[r²SCANh] monoclinic OsTi5Si12O36 in C2 (remark: the magnetic order is undecided): maximum local magnetic moment = 0.99 μB, saturation magnetic polarisation J_s = 0.04 T
[r2SCAN] monoclinic GaFeCu2O4 in P2/m: maximum local magnetic moment = 3.89 μB, saturation magnetic polarisation J_s = 0.00 T, energy of the lowest non-ferromagnetic order relative to the ferromagnetic state = -15 meV per magnetic atom
[r2SCAN] orthorhombic Cd4Ir9Co2Ta3 in Cmmm: maximum local magnetic moment = 1.56 μB, saturation magnetic polarisation J_s = 0.00 T, magnitude of the spin polarisation P at the Fermi energy = 0.00 %, energy of the lowest non-ferromagnetic order relative to the ferromagnetic state = -52 meV per magnetic atom
[r²SCAN+rVV10] monoclinic TcIn22SiAs8Te24 in Cm: maximum local magnetic moment = 3.11 μB, saturation magnetic polarisation J_s = 0.00 T, energy of the lowest non-ferromagnetic order relative to the ferromagnetic state = -5 meV per magnetic atom
[r2SCAN] FeB2 in Pmmn: maximum local magnetic moment = 0.46 μB, saturation magnetic polarisation J_s = 0.00 T, magnitude of the spin polarisation P at the Fermi energy = 0.00 %, energy of the lowest non-ferromagnetic order relative to the ferromagnetic state = -14 meV per magnetic atom
[r2SCAN] rhombohedral Ir2Co11 in R-3m: maximum local magnetic moment = 2.02 μB, saturation magnetic polarisation J_s = 0.00 T, magnitude of the spin polarisation P at the Fermi energy = 0.00 %, energy of the lowest non-ferromagnetic order relative to the ferromagnetic state = -5 meV per magnetic atom
[r2SCAN] hexagonal Ni5Pr in P6/mmm (remark: 4f moments left out): maximum local magnetic moment = 0.50 μB, saturation magnetic polarisation J_s = 0.26 T, magnitude of the spin polarisation P at the Fermi energy = 52 %, energy of the lowest non-ferromagnetic order relative to the ferromagnetic state = 25 meV per magnetic atom
[r2SCAN] rhombohedral Al4Co3Mn in R-3m (remark: the magnetic order is undecided): maximum local magnetic moment = 3.22 μB, saturation magnetic polarisation J_s = 0.00 T, magnitude of the spin polarisation P at the Fermi energy = 0.00 %, energy of the lowest non-ferromagnetic order relative to the ferromagnetic state = -3 meV per magnetic atom
[r²SCAN+U] MnO2 in Pnnm: maximum local magnetic moment = 2.70 μB, saturation magnetic polarisation J_s = 0.00 T, energy of the lowest non-ferromagnetic order relative to the ferromagnetic state = -15 meV per magnetic atom [experiment: MnO2 (rutile, P42/mnm): ordered moment = 2.34 μB (for Mn, neutron scattering)]
[r²SCAN+rVV10] Cs2Ti9Pb5Bi6 in R-3m (remark: the magnetic order is undecided): maximum local magnetic moment = 0.76 μB, saturation magnetic polarisation J_s = 0.04 T, magnitude of the spin polarisation P at the Fermi energy = 5 %, energy of the lowest non-ferromagnetic order relative to the ferromagnetic state = 0.0 meV per magnetic atom
[r2SCAN] trigonal Fe2Cr in P-3m1: maximum local magnetic moment = 2.55 μB, saturation magnetic polarisation J_s = 1.38 T, magnitude of the spin polarisation P at the Fermi energy = 40 %, energy of the lowest non-ferromagnetic order relative to the ferromagnetic state = 87 meV per magnetic atom
[r2SCAN] orthorhombic V2SiO4 in Imma (remark: the magnetic order is undecided): maximum local magnetic moment = 2.11 μB, saturation magnetic polarisation J_s = 0.00 T, energy of the lowest non-ferromagnetic order relative to the ferromagnetic state = -392 meV per magnetic atom